formula  symmetry  system  theory  remark  atomic volume [Å³ per atom]  experiment
Mn2FeGa3  P4/mmm  -  PBEsol  -  12.6  -
ScSe3Si  P-31m  -  r²SCAN+D3(BJ)  -  24.3  -
CSi4Sn3  Pmm2  +2% biaxial strain in the (001) plane  PET-MAD-S 1.6 (machine-learned potential)  -  22.5  -
S3Se3Sn4Zn2  C2/m  -  r2SCAN  -  23.5  -
As2BaO6Sr  Cm  -  MACE-MPA-0 (machine-learned potential)  -  16.1  -
In2Li2P2Sr  R-3m  -  rMS-RPBEl  -  22.3  -
BiO6SbSr2  R-3  at 4 GPa  PBEsol  -  14.3  -
AlFe4Hf3  R-3m  -  r2SCAN  -  14.2  -
Be2MgS5Zn2  R3m  R3m order with 10% unlike pairs  CHGNet 0.3.0 (machine-learned potential)  -  18.4  -
AlCoFeGaNb2Ni2  Pmm2  -  r2SCAN  -  13.2  -
H6RhY  R-3m  -2% uniaxial strain along [0001]  r2SCAN  -  8.1  -
MoNb2Ni  Fm-3m  -  PET-OMat-S (machine-learned potential)  -  15.9  -
Ag2GaLa4Mg  R-3m  -  PBEsol  -  27.1  -
AsFO  Pnma  -  HSE06+D3(BJ)  -  14.3  -
C5H5NTe3  P-1  -  r²SCAN+D3(BJ)  -  14.9  -
plattnerite (O2Pb)  -  +1% biaxial strain in the (110) plane  LDA  -  14.0  unstrained O2Pb (P42/mnm): volume = 13.88 Å³/atom (diffraction)
CaCdNb4O12  C2/m  -0.5% uniaxial strain along [010]  HSE06  -  13.0  -
Al2B5N8Y  P3m1  -  HSE06+D3(BJ)  -  10.4  -
Mg2CdI6  C2/m  at 8 GPa  LDA  -  27.1  -
Eu3Pt4Sc  P4/mmm  -  PET-OMat-S (machine-learned potential)  -  21.8  -
F6HfInNa  P312  +3% biaxial strain in the (10-10) plane  WC  -  19.0  -
FeSi2  Fm-3m  -  rSCAN  -  12.8  FeSi2 (P4/mmm): volume = 12.47 Å³/atom (diffraction)
Mg3Te5Zn2  Cm  -  PET-OMat-S (machine-learned potential)  -  32.5  -
ScCu2Zn  P4/mmm  -  PBEsol  -  14.4  -
Cd3Hg2S4Se  Imm2  -  PBEsol  -  20.6  -
PdAu6  R-3m  -  r2SCAN  -  17.3  -
MnNaO5P  P-1  -  r2SCAN  -  10.3  -
B3Cr2  Cmcm  +0.5% uniaxial strain along [010]  r2SCAN  -  7.8  unstrained B3Cr2 (Cmcm): volume = 8.10 Å³/atom (diffraction)
Cu3Au-type Cu3Pd  -  +1.5% uniaxial strain along [110]  r2SCAN  -  12.5  unstrained Cu3Pd (Pm-3m): volume = 12.56 Å³/atom (diffraction)
Mg8SeTe7  Pmm2  +3% uniaxial strain along [010]  CHGNet 0.3.0 (machine-learned potential)  -  33.6  -
AgAuMo16  C2/m  -0.8% uniaxial strain along [100]  r2SCAN  -  15.9  -
F4Ge  I-43m  at 3 GPa  rev-vdW-DF2  doubtful: two programs disagree under rev-vdW-DF2  13.5  F4Ge (I-43m) at ambient pressure: volume = 16.50 Å³/atom (diffraction)